Crystal, Symmetry, Case, Theory, Remark, Result, observed
Mg2CdHgS2Se2, Pmm2, +1.5% biaxial strain in the (010) plane, DFT (LDA), -, strain energy Es 2.845 meV/atom; average in-plane stress (σxx + σyy)/2 (tensile > 0) 1.289 GPa, -
rhombohedral Pt (platinum), No. 166, -, DFT-r2SCAN, -, mass density 21.09 g/cm³; mean distance to the closest neighbouring atom 2.751 angstrom; a-axis lattice constant 2.751 angstrom; unit cell dimension c 21.09 angstrom; average distance from the Pt site to its 12 nearest neighbors 2.791 angstrom, "Pt (cubic, Fm-3m): density = 21450 kg/m³ (293 K)"
TaPt5, Cmmm, -, DFT-PBEsol, -, minimum optical phonon frequency ω_min at the Γ point (imaginary modes negative) 95.94 1/cm, -
Ca2Pt3Si, R-3m, -, DFT (LDA), -, mean atomic volume 17.2 Å³ per atom, -
rhombohedral Y2RuCo3, No. 166, using the Sc2RuCo3 cell parameters, DFT-PBEsol, -, minimum optical phonon frequency ω_min at the Γ point (imaginary modes negative) 116.2 1/cm, -
orthorhombic Ti2V2CN3, No. 44, -, PET-OMat-S (machine-learned potential), -, shear modulus (VRH average) 166.4 GPa; E_Hill 415.5 GPa; VRH Poisson's ratio 0.248; longitudinal sound velocity vl (polycrystalline) 9.424 km s⁻¹; S-wave velocity of the polycrystalline material 5.452 km s⁻¹; Debye temperature (elastic) 855.8 K, -
tetragonal PbSe2 (lead diselenide), No. 140, external pressure of 0.5 GPa, GFN1-xTB (tight binding), without LO-TO splitting, highest-frequency Γ mode without LO–TO splitting 303 1/cm, -
orthorhombic MgCd3Te4, No. 38, -, DFT-PBEsol, -, minimum optical phonon frequency ω_min at the Γ point (imaginary modes negative) 27.51 1/cm, -
tetragonal Ti2Ru4NiAl3, No. 99, -, PET-OMat-S (machine-learned potential), without LO-TO splitting, highest-frequency Γ mode without LO–TO splitting 369 1/cm, -
orthorhombic HfZr7Si4, No. 38, -, DFT-PBEsol, -, formation energy from the elements -0.84 eV/atom, -
InGaP2O8, C2, -, PET-OMat-S (machine-learned potential), -, shear modulus (VRH average) 18.06 GPa; E_Hill 38.93 GPa; VRH Poisson's ratio 0.078; longitudinal sound velocity vl (polycrystalline) 3.482 km s⁻¹; S-wave velocity of the polycrystalline material 2.356 km s⁻¹; Debye temperature (elastic) 304.1 K, -
tetragonal CsAgPo, No. 129, -, CAM-B3LYP+SOC, -, theoretical lowest direct band-gap energy E_dir 2.426 eV, -
monoclinic MgCd2Se2Te, No. 8, -, DFT-r2SCAN, -, formation energy from the elements -0.90 eV/atom, -
LiInSn2O6, R3, -, DFT-PBEsol, doubtful, hole effective mass (harmonic mean over directions) 1.834 m0, -
tetragonal Ta2Nb2GeSi, No. 99, -, SevenNet-0 (machine-learned potential), -, minimum optical phonon frequency ω_min at the Γ point (imaginary modes negative) 77.48 1/cm, -
InAuCu2Sn8, I4/mmm, -, DFT-HSE06, without LO-TO splitting, highest-frequency Γ mode without LO–TO splitting 148 1/cm, -
β-TaNO, -, +1% isotropic strain within the (001) plane, DFT-r2SCAN, -, "minimum optical phonon frequency ω_min at the Γ point (imaginary modes negative) 123.9 1/cm; one-third of the trace of the high-frequency dielectric tensor 7.886; n_avg (long-wavelength limit, mean over directions) 2.808", -
orthorhombic V3WSi2, No. 42, -, DFT-HSE06, -, Debye temperature (elastic) 537.9 K, -
monoclinic Ba3MoO6, No. 12, -, r²SCAN50+SOC, -, theoretical band gap 6.36 eV, -
PdNiSi2, Pmn21, -, DFT-PBEsol, -, mean atomic volume 13.2 Å³ per atom, -
triclinic AuGaTe2, No. 1, +1% isotropic strain within the (001) plane, r²SCAN+D3(BJ), -, maximum distance from Au to its first-shell neighbors 3.586 angstrom, -
rhombohedral Mg2Hg2Se3Te, No. 160, -, DFT-r2SCAN, -, mass density 5.719 g/cm³; mean distance to the closest neighbouring atom 2.628 angstrom; a-axis lattice constant 4.388 angstrom; unit cell dimension c 42.54 angstrom; average distance from the Mg site to its 4 nearest neighbors 2.654 angstrom, -
monoclinic ZrO2 (zirconia), No. 12, -, DD-r²SCANH, -, theoretical lowest direct band-gap energy E_dir 7.301 eV, "ZrO2 (monoclinic, P21/c): smallest direct gap = 5.3 eV (electron energy loss spectroscopy)"
orthorhombic Hf2SnGeO8, No. 21, -, DFT-PBEsol, -, "one-third of the trace of the high-frequency dielectric tensor 4.238; n_avg (long-wavelength limit, mean over directions) 2.059", -
rhombohedral K3ScCl6, No. 148, "under uniaxial strain of +2.4% in the [0001] direction, other dimensions fixed", DFT-HSE06, -, mean distance to the closest neighbouring atom 2.703 angstrom; d_min(Cl–first shell) 2.506 angstrom; maximum distance from Cl to its first-shell neighbors 2.506 angstrom, -
cubic MgPd2Cd, No. 225, -, r²SCAN+D3(BJ)-ATM, -, mean atomic volume 16.2 Å³ per atom, -
L12 Pt3In, Pm-3m, -, DFT-HSE06, -, density of states within about 0.4 eV of the Fermi energy 0.554 states/eV per atom; highest Γ-point phonon frequency of the simulation cell 188.6 1/cm, -
Sc4In2C, I4/mmm, -, DFT-HSE06, -, density of states within about 0.2 eV of the Fermi energy 0.557 states/eV per atom, -
cubic BaSrNb2O6, No. 225, -, TM, -, density of states within about 0.2 eV of the Fermi energy 0.250 states/eV per atom, -
orthorhombic Fe3NiB2, No. 42, -, HISS, -, net spin moment 1.40 μB/atom, -
hexagonal MoP (molybdenum phosphide), No. 187, sheared by +3.6% between the [11-20] and [0001] axes, DFT-PBEsol, -, theoretical band gap 0.00 eV, "unstrained MoP (P-6m2): band gap = 0 eV (a metal, no gap)"
orthorhombic InGa2Al2N5, No. 44, -, r²SCAN+D3(BJ)-ATM, -, theoretical lowest direct band-gap energy E_dir 1.950 eV, -